Computed values

r2SCAN+rVV10 run on CsWS3 [Immm] finished: bulk modulus = 13 GPa
r²SCAN run on HfPb₂O₆ (311) surface [Pbcn, no. 60] finished: ionization potential = 7.3 eV
r²SCAN run on KSiF5 [R3m], (0001) surface finished: surface energy = 0.0 J/m²
r²SCAN run on Al₂Fe₄TaTi [P4/mmm, no. 123] finished: bulk modulus = 218 GPa
HSE06 run on Al3H6B2C3P5O20 [P21] finished: calculated band gap = 6.7 eV
r2SCAN+rVV10 run on YCuTe2 [P3m1] finished: calculated band gap = 0.8 eV [lab value: YCuTe2 (low-temperature trigonal, P-3m1): band gap = 0.6 eV (ceramic)]
r2SCAN+rVV10 run on WSr₃N₄ [Pmn2₁, no. 31] finished: net moment = 0.0 μB per atom
r²SCAN run on double perovskite barium nickel tungstate finished: largest atomic moment = 1.68 μB, magnetisation = 0.00 T, lead of parallel spins over the best other order = -21.3 meV per magnetic atom [lab value: ordered moment = 2.3 μB (perovskite, for Ni, neutron diffraction)]
r²SCAN run on InRuO4 [P21/c] finished: density = 6.61 g/cm³, energy above competing phases = 5 meV/atom, cohesive energy = 4.71 eV/atom
r²SCAN run on Nb₄Cu₃O₁₁ [R3̄c, no. 167] finished: calculated band gap = 0.0 eV
r²SCAN run on Ag7Au11In2 [R-3m] finished: shear modulus = 22 GPa, Young's modulus = 62 GPa
r²SCAN run on Mn₃N (001) surface [I4/mmm, no. 139] finished: adsorption energy of whole H2O in r2SCAN = -0.37 eV